Calculated properties

crystal  space group  system  theory  remark  result  experimental value
NiCu3  I4/mmm  -  r²SCAN+rVV10  -  D(E) averaged from about 0.2 eV below to about 0.2 eV above EF 0.434 states/eV per atom; Fermi velocity averaged over the Fermi surface 5.781 10⁵ m/s; direction-averaged Drude plasma frequency 6.322 eV; bare in-plane plasma frequency ωp,ab 6.157 eV; ħω_p,c 6.641 eV; ρ × λ (directional average) 8.082 10⁻¹⁶ Ω m²  -
barium manganese germanide (BaMnGe)  #129  -3% (100) biaxial strain  r2SCAN meta-GGA  -  D(E) averaged from about 0.2 eV below to about 0.2 eV above EF 0.572 states/eV per atom; degree of spin polarisation around EF 0.32 %; maximum spin magnetic moment on a single atom 4.105 μ_B; E_strain 9.509 meV/atom; mean biaxial stress (tension positive) -1.685 GPa  unstrained BaMnGe (P4/nmm): ordered moment = 3.7 μB (powder, for Mn, neutron diffraction)
intermetallic Ca2CdIn  #123  -  r²SCAN-L  -  D(E) averaged from about 0.2 eV below to about 0.2 eV above EF 0.548 states/eV per atom; Fermi velocity averaged over the Fermi surface 6.015 10⁵ m/s  -
intermetallic In3Pb  #221  -  r2SCAN meta-GGA  doubtful  D(E) averaged from about 0.2 eV below to about 0.2 eV above EF 0.382 states/eV per atom; Fermi velocity averaged over the Fermi surface 10.64 10⁵ m/s  -
YTiRu2  P4/mmm  -  r²SCAN+D3(BJ)  -  D(E) averaged from about 0.2 eV below to about 0.2 eV above EF 0.414 states/eV per atom; Fermi velocity averaged over the Fermi surface 6.692 10⁵ m/s; direction-averaged Drude plasma frequency 5.765 eV; bare in-plane plasma frequency ωp,ab 5.873 eV; ħω_p,c 5.544 eV; ρ × λ (directional average) 11.21 10⁻¹⁶ Ω m²  -
intermetallic TiTa2Nb3  #123  -  WC  -  D(E) averaged from about 0.2 eV below to about 0.2 eV above EF 1.688 states/eV per atom  -
manganese iridium cobalt germanide (MnIrCoGe)  #216  at 3 gigapascals  PBEsol+SOC  -  D(E) averaged from about 0.2 eV below to about 0.2 eV above EF 0.290 states/eV per atom; maximum spin magnetic moment on a single atom 3.270 μ_B; maximum absolute local orbital moment 0.058 μ_B  -
intermetallic Sc2Ru3Ga  #65  fixed Sc2Ru3Sn cell  HSE12s  -  D(E) averaged from about 0.2 eV below to about 0.2 eV above EF 0.560 states/eV per atom  -